{"compound": "Zr2VSe6", "space_group": "R-3", "method": "LDA", "formation energy from the elements [eV/atom]": -1.14}
{"compound": "tetragonal La4Cu6ZnCdSn8", "space_group": "I-42m", "method": "PET-MAD-S 1.6 (machine-learned potential)", "formation energy from the elements [eV/atom]": -0.49}
{"compound": "Zn7S3Te2Se2", "space_group": "Imm2", "method": "PBEsol", "formation energy from the elements [eV/atom]": -0.62}
{"compound": "rhombohedral ScTi3Co6Ni2", "space_group": "R3m", "method": "SevenNet-l3i5 (machine-learned potential)", "formation energy from the elements [eV/atom]": -0.37}
{"compound": "rhombohedral CaIn2As2O7", "space_group": "R32", "method": "LDA", "formation energy from the elements [eV/atom]": -1.82}
{"compound": "rhombohedral PZO (PbZrO3)", "space_group": "R-3c", "method": "PBEsol", "formation energy from the elements [eV/atom]": -2.54}
{"compound": "Pt4Cu5", "space_group": "I4/mmm", "method": "GAM", "remark": "doubtful: it includes the strain energy of another functional's geometry", "formation energy from the elements [eV/atom]": -0.08}
{"compound": "monoclinic RbAlSe2", "space_group": "C2/c", "method": "PET-MAD-S 1.6+D3(BJ) (machine-learned potential)", "formation energy from the elements [eV/atom]": -1.36}
{"compound": "monoclinic ZnHgSeTe", "space_group": "C2", "method": "PET-OMAD-S (machine-learned potential)", "formation energy from the elements [eV/atom]": -0.33}
{"compound": "Sc3Te4", "space_group": "C2/m", "method": "r2SCAN", "formation energy from the elements [eV/atom]": -1.46}
{"compound": "Ca2PdPtO6", "space_group": "P312", "method": "SevenNet-0 (machine-learned potential)", "formation energy from the elements [eV/atom]": -1.48}
{"compound": "rhombohedral LaHCl2", "space_group": "R3m", "method": "PET-OMAD-S+D3(BJ) (machine-learned potential)", "formation energy from the elements [eV/atom]": -1.76}
{"compound": "orthorhombic YNiIn2", "space_group": "Cmcm", "method": "MACE-MPA-0 (machine-learned potential)", "formation energy from the elements [eV/atom]": -0.45}
{"compound": "monoclinic LaAgCu", "space_group": "C2/m", "method": "HSE06", "remark": "doubtful: it includes the strain energy of another functional's geometry", "formation energy from the elements [eV/atom]": -0.24}
{"compound": "orthorhombic Sr2PdAuZn2", "space_group": "Pmc2_1", "method": "LDA", "remark": "doubtful: it includes the strain energy of another functional's geometry", "formation energy from the elements [eV/atom]": -0.52}
{"compound": "HfNi3Ge2", "space_group": "P63/mmc", "method": "HSE06", "remark": "doubtful: it includes the strain energy of another functional's geometry", "formation energy from the elements [eV/atom]": -0.52}
{"compound": "monoclinic Ti2Te", "space_group": "C2/m", "method": "vdW-DF-C09", "remark": "doubtful: it includes the strain energy of another functional's geometry", "formation energy from the elements [eV/atom]": -0.50}
{"compound": "monoclinic ZrSn4S2Se8", "space_group": "Cm", "system": "two-dimensional (2D) nanosheet, layer number N = 1", "method": "r²SCAN+D3(BJ)+SOC", "remark": "doubtful: it includes the strain energy of another functional's geometry", "formation energy from the elements [eV/atom]": -0.59}
{"compound": "monoclinic HfSn2S2Se4", "space_group": "C2/m", "method": "r²SCAN+D3(BJ)", "formation energy from the elements [eV/atom]": -0.82}
{"compound": "hexagonal Mg5Cu", "space_group": "P-62m", "method": "HSE06", "remark": "doubtful: it includes the strain energy of another functional's geometry", "formation energy from the elements [eV/atom]": 0.02}
{"compound": "orthorhombic B5PAs2Sb2", "space_group": "Imm2", "method": "PBEsol", "formation energy from the elements [eV/atom]": 0.13}
{"compound": "La3Au3Al4Ga2", "space_group": "Cm", "method": "PET-OMat-S (machine-learned potential)", "formation energy from the elements [eV/atom]": -0.63}
{"compound": "SrMg2As2", "space_group": "P-3m1", "method": "PBEsol", "formation energy from the elements [eV/atom]": -0.96}
{"compound": "monoclinic ordered GaSe0.5S0.5", "space_group": "Cm", "method": "rVV10", "formation energy from the elements [eV/atom]": -0.65}
{"compound": "cubic HfRhCoGa", "space_group": "F-43m", "method": "PBEsol", "formation energy from the elements [eV/atom]": -0.69}
{"compound": "Mg4Pt2Ag5Pd", "space_group": "Cm", "method": "HSE06", "remark": "doubtful: it includes the strain energy of another functional's geometry", "formation energy from the elements [eV/atom]": -0.40}
{"compound": "monoclinic Ti5VPb2O", "space_group": "Cm", "method": "PBEsol", "formation energy from the elements [eV/atom]": -0.69}
{"compound": "monoclinic magnesium sesquicarbide (Mg2C3)", "space_group": "C2/m", "method": "HSE06", "formation energy from the elements [eV/atom]": 0.17, "measured": "Mg2C3 (Pnnm): formation enthalpy 79.5 kJ/mol (298 K)"}
{"compound": "hexagonal Ag3Sn", "space_group": "P6_3/mmc", "method": "PBEsol", "formation energy from the elements [eV/atom]": -0.05, "measured": "Ag3Sn (Pmmn): formation enthalpy -18.8 kJ/mol (extrapolated from measurements at 327 to 427 K, at 298 K, by electromotive force measurements)"}
{"compound": "orthorhombic YScAl2O6", "space_group": "Pmn2_1", "method": "PBEsol", "formation energy from the elements [eV/atom]": -3.38}
{"compound": "WRh5", "space_group": "Amm2", "method": "HSE06", "remark": "doubtful: it includes the strain energy of another functional's geometry", "formation energy from the elements [eV/atom]": -0.16}
{"compound": "monoclinic CaMgY2O8", "space_group": "Cm", "method": "PBEsol", "formation energy from the elements [eV/atom]": -2.38}